First-principles data

VPtS₂Se₂, free-standing 2D crystal
functional: DFT-PBE
lattice parameter a: 3.452 Å
cell length b: 6.166 Å
⟨d_NN⟩: 2.442 Å
thickness between the outermost atoms: 3.027 Å
average distance from Pt to its 6 nearest neighbors: 2.485 Å

ordered Hf₀.₅Zr₀.₅O₂ (space group P2₁, no. 4)
functional: DFT-PBEsol
lattice parameter a: 5.032 Å
cell length b: 5.052 Å
unit-cell parameter c: 5.238 Å
ρ: 8.322 g cm⁻³
⟨d_NN⟩: 2.065 Å
∠(a, c) of the conventional cell: 90.06 degrees

NaBaSrO₆Cl (space group F4̄3m, no. 216), Li-on-Na substitution (LiNa), substitution level 1/4
functional: DFT-PBEsol
lattice parameter a: 7.861 Å
average distance from the dopant site to its 6 nearest neighbors: 2.209 Å
volumetric strain based on volume per atom: -1.240 %

MgZn3O4 (space group P3m1), Al substituting for Zn (site 5 of 6), 1 in 18
functional: DFT-PBEsol
lattice parameter a: 3.249 Å
unit-cell parameter c: 20.75 Å
average distance from the dopant site to its 4 nearest neighbors: 1.806 Å
volumetric strain based on volume per atom: -0.041 %

Ga5P4As (space group Imm2), (100) surface, 7.9 Å film
functional: DFT-PBE
γ_surf: 0.70 J m-2

monoclinic ZrO2 (space group P21/c), neutral Zr interstitial, 24-atom cell
functional: HSE06@PBE
theoretical maximum bandgap in the neighbourhood of the Fermi energy: 3.637 eV
theoretical gap between the highest occupied and lowest unoccupied levels: 1.051 eV
lab value: undoped ZrO2 (P21/c): band gap = 5.5 eV

AgCuO2 (space group C2/m)
functional: DFT-PBE
remark: doubtful
enthalpy of formation: -0.37 eV/atom

BaAlSi (space group P6̄m2, no. 187)
functional: DFT (LDA)
DOS near E_F (about ±0.2 eV): 0.565 states/eV per atom
average Fermi velocity: 4.385 10⁵ m/s

LiGaS₂ (lithium thiogallate) (space group P3m1, no. 156)
functional: HSEsol
theoretical maximum bandgap in the neighbourhood of the Fermi energy: 1.696 eV
theoretical gap between the highest occupied and lowest unoccupied levels: 1.696 eV
lab value: LiGaS2 (orthorhombic Pna21): band gap = 4.15 eV (single crystal, optical absorption)

ordered Sn₀.₅Ge₀.₅S (space group Pmc2₁, no. 26), free-standing 2D crystal, 4-layer
functional: rev-vdW-DF2
cleavage energy: 0.58 J m-2

(100)-oriented ordered Ga₀.₄Al₀.₆As surface (space group Imm2, no. 44), film 8.1 angstroms in thickness
functional: DFT-PBE
VBM depth below vacuum: 5.20 eV

TaNb2CN2 (space group P-6m2), under +1.5% of biaxial strain in the (0001) plane (on the ordered crystal's own axes)
functional: optB88-vdW
DOS near E_F (about ±0.4 eV): 0.398 states/eV per atom

ScBiO3 (space group R3c)
functional: MACE-MPA-0 (machine-learned potential)
enthalpy of formation: -2.53 eV/atom

ZrS₂ (zirconium disulfide) (space group P6₃/mmc, no. 194), free-standing 2D crystal, 2-layer
functional: vdW-DF
cleavage energy: 0.32 J m-2

ordered Ga₀.₅Al₀.₅As (space group R3m, no. 160), neutral As antisite on the Ga site (AsGa) (site 2 of 2), 32-site supercell
functional: rev-vdW-DF2
cell spin magnetic moment: 0.001 Bohr magnetons
maximum local spin moment: 0.000 Bohr magnetons

AlN (aluminum nitride), (112̄0) surface plane, film 9.4 angstroms in thickness
functional: HSE06@PBE
theoretical smallest direct gap: 4.231 eV
lab value: bulk AlN (hexagonal, P63mc): band gap = 5.9 eV (293 K)

CuAu-ordered In₀.₅Ga₀.₅P
functional: GFN1-xTB (tight binding)
K_0: 73 GPa

wurtzite aluminum phosphide (space group P6₃mc, no. 186)
functional: DFT (LDA)
theoretical VBM–CBM gap: 1.79 eV
lab value: AlP (F-43m): band gap = 2.45 eV (300 K, indirect absorption edge)

B₃N₂P (space group R32, no. 155), Si-on-N substitution (SiN) (site 2 of 2), substitution level 1/12
functional: HSE03
theoretical maximum bandgap in the neighbourhood of the Fermi energy: 0.494 eV
theoretical gap between the highest occupied and lowest unoccupied levels: 0.285 eV
maximum local spin moment: 0.105 Bohr magnetons

ordered Cd₀.₇₅Zn₀.₂₅Se (space group P4̄3m, no. 215)
functional: DFT-r2SCAN
lattice parameter a: 6.018 Å

GaSe (space group P-6m2)
functional: PET-MAD-S 1.6+D3(BJ) (machine-learned potential)
enthalpy of formation: -0.69 eV/atom
lab value: formation enthalpy = -159 kJ/mol (298 K)

GaPO4 (space group I-4), (100) surface, 4.9 Å film
functional: DFT-PBEsol
electron affinity χ: 5.21 eV

ordered In₀.₇₅Ga₀.₂₅N (space group P3m1, no. 156), neutral Ga interstitial (Gaᵢ), 32-site supercell
functional: r²SCAN+D3(BJ)
theoretical gap between the highest occupied and lowest unoccupied levels: 0.000 eV

fluorite-type PtSn2 (space group Fm-3m), (111) surface, 14.9 Å film
functional: DFT-PBEsol
DOS near E_F (about ±0.2 eV): 0.458 states/eV per atom